Simulation summary

As measured, unstrained BaTiO3 (Amm2) has a highest zone-centre phonon of 532 cm⁻¹ (Raman scattering). According to rigid-ion Morse (force field), orthorhombic barium titanate (+1.5% uniaxial strain along [010]) (remark: doubtful; without LO-TO splitting) has a highest zone-center phonon frequency of 643 cm-1.
According to HSE06@PBE, ordered Cd0.75Zn0.25Se0.5Te0.5 [Cm, #8] (-3% uniaxial strain along [001]) has a calculated band gap of 1.3 eV.
In the lab, InP (F-43m) shows a shear modulus of 33 GPa and a Young's modulus of 89 GPa. According to DFT-PBEsol, wurtzite InP [P63mc] has a shear modulus (Hill average) of 31.95 GPa, a Young's modulus (Hill average) of 82.63 GPa, an elastic constant C11 of 112.9 GPa, an elastic constant C12 of 49.00 GPa and an elastic constant C13 of 36.45 GPa.
According to PET-OMAD-S (machine-learned potential), Sc3In2BN6 [P3m1, #156] has a volume of 11 Å³/atom.
According to MACE-MPA-0 (machine-learned potential), SnHfSiO6 [P2, #3] has a volume of 20 Å³/atom.
Experiment gives Si (Cmcm) a band gap of 1.3 eV (orthorhombic o-Si24 (CAS zeolite type), quasidirect, approximate). At the HSE06@PBE level, open-framework silicon (Si24) shows a calculated band gap of 1.1 eV.
At the PBE+D3(BJ) level, ordered NbW0.5Mo0.5Se4 [Imm2, #44] (+3% biaxial strain in the (010) plane) (remark: doubtful) shows a density of states within about 0.4 eV of the Fermi level of 0.400 states/eV per atom.
According to DFT-PBE, PbSi5C3Ge3 [P3m1, #156] has a density of 4.819 g/cm³, a mean distance to the nearest neighbour of 2.093 Å, a lattice constant a of 3.625 Å, a lattice constant c of 18.22 Å and a mean distance from the Pb site to its 3 nearest neighbours of 2.276 Å.
According to DFT-PBE, In4GaPAs4 [I4mm] (-1.5% uniaxial strain along [100]) has a lattice constant c of 28.27 Å, a density of 6.378 g/cm³, a mean distance to the nearest neighbour of 2.740 Å, a shortest distance from P to its first shell of neighbours of 2.532 Å, a longest distance from P to its first shell of neighbours of 2.869 Å and a mean transverse strain of 0.541 %.
At the DFT-PBE level, TaNb3C2N2 [C2/m] (+4.5% biaxial strain in the (100) plane) shows a lattice constant a of 10.11 Å, a lattice constant b of 3.282 Å, a lattice constant c of 5.709 Å, a density of 9.153 g/cm³, a mean distance to the nearest neighbour of 2.235 Å and a shortest distance from Nb to its first shell of neighbours of 2.217 Å.
At the GFN1-xTB (tight binding) level, 3C-silicon carbide (-1% biaxial strain in the (111) plane) shows an energy relative to the unstrained cell of 3.522 meV/atom and a mean in-plane stress, positive in tension of -5.092 GPa.
According to DFT-PBE, CsLuSn2O6 [I-42m, #121] (remark: doubtful) has a hole mass (harmonic mean over directions) of 0.817 m_e.
At the HSE06@PBE level, ordered Sn0.25Si0.75O2 [Cmmm, #65] (+1.2% uniaxial strain along [100]) shows a calculated smallest direct gap of 5.322 eV.
According to SevenNet-0 (machine-learned potential), Ag6GaBi [Pmm2] has a volume of 20 Å³/atom.
At the EAM (force field) level, Ni2PtPd [Pmmm, #47] shows a lowest optical phonon at the zone centre (negative if imaginary) of 82.22 cm⁻¹.
At the DFT-PBE level, La2Y3LuO9 [Cm] (-2% biaxial strain in the (100) plane) shows a lattice constant a of 14.61 Å, a lattice constant b of 3.512 Å, a lattice constant c of 8.626 Å, a density of 6.575 g/cm³, a mean distance to the nearest neighbour of 2.271 Å and a shortest distance from La to its first shell of neighbours of 2.300 Å.
At the DFT-PBE level, Ga5AlP4As2 [P3m1, #156] shows a hole mass (harmonic mean over directions) of 0.173 m_e, a shear modulus (Hill average) of 44.62 GPa, a Young's modulus (Hill average) of 109.1 GPa, an elastic constant C11 of 127.5 GPa and an elastic constant C12 of 36.10 GPa.
At the DFT-PBEsol level, NaBeSb [P6_3/mmc, #194] (remark: without LO-TO splitting) shows a highest zone-center phonon frequency of 534 cm-1.
According to DFT (LDA), GaAlN2 [R3m] (+1.5% uniaxial strain along [11-20], other dimensions held) has a calculated smallest direct gap of 2.623 eV.
At the PET-OMat-S (machine-learned potential) level, ScPb3B3 [R3m, #160] shows a shear modulus (Hill average) of 9.03 GPa, a Young's modulus (Hill average) of 25.45 GPa, an elastic constant C11 of 68.09 GPa, an elastic constant C12 of 53.01 GPa, an elastic constant C13 of 19.20 GPa and an elastic constant C33 of 97.23 GPa.
According to DFT (LDA), hexagonal yttrium orthoferrite [P6_3/mmc, #194] (+4.5% biaxial strain in the (0001) plane, other dimensions held) (remark: not the ground state) has a density of states within about 0.2 eV of the Fermi level of 0.843 states/eV per atom, a spin polarisation near the Fermi level of -47.78 % and a largest spin moment on one atom of 3.056 μB.
According to MACE-MPA-0 (machine-learned potential), ordered MgZr0.5Ti0.5O3 [P4/mmm, #123] has a formation energy of -2.6 eV/atom.
At the r2SCAN+rVV10 level, a sheet of PbTiCl3I3 shows an ionization energy of 6.6 eV.
According to PBE+D3(BJ), MoReS3Te [P3m1] has a lattice constant a of 3.176 Å, a lattice constant c of 12.69 Å, a density of 7.582 g/cm³, a mean distance to the nearest neighbour of 2.454 Å, a shortest distance from Re to its first shell of neighbours of 2.353 Å and a longest distance from Re to its first shell of neighbours of 2.353 Å.
At the DFT-PBEsol level, ordered InP0.5Sb0.5 [R-3m, #166] (remark: doubtful) shows a mean Fermi velocity of 10.12 10⁵ m/s.
At the MS2 level, a sheet of PtSSe (-1% biaxial strain in its plane) (remark: doubtful) shows an electron affinity of 4.7 eV.
According to DFT-PBE, ordered Ge0.5Si0.5O2 [I-4, #82] has a lowest optical phonon at the zone centre (negative if imaginary) of 144.6 cm⁻¹.
According to DFT-r2SCAN, NiCu2Al [F-43m, #216] (at 6 GPa) has a volume of 11 Å³/atom.
According to MACE-MPA-0 (machine-learned potential), Eu2AgCuSb2 [P-6m2] has a formation energy of -0.7 eV/atom.
At the PBE0@PBE level, a sheet of Sb3GaSe4Te2 (+6% biaxial strain in its plane) (remark: doubtful) shows an ionization energy of 5.7 eV.
According to DFT-PBEsol, Pb4SnSe5 [R-3m, #166] has a density of 7.965 g/cm³, a mean distance to the nearest neighbour of 3.029 Å, a lattice constant a of 4.293 Å, a lattice constant c of 52.61 Å and a mean distance from the Se site to its 6 nearest neighbours of 3.036 Å.
At the DFT-PBEsol level, Ti2TaNi2PdGe3 [Amm2, #38] (-0.75% biaxial strain in the (001) plane) (remark: doubtful: the average over energy may be far from the value at the Fermi level itself, and can even change the other way) shows a density of states within about 0.2 eV of the Fermi level of 0.526 states/eV per atom.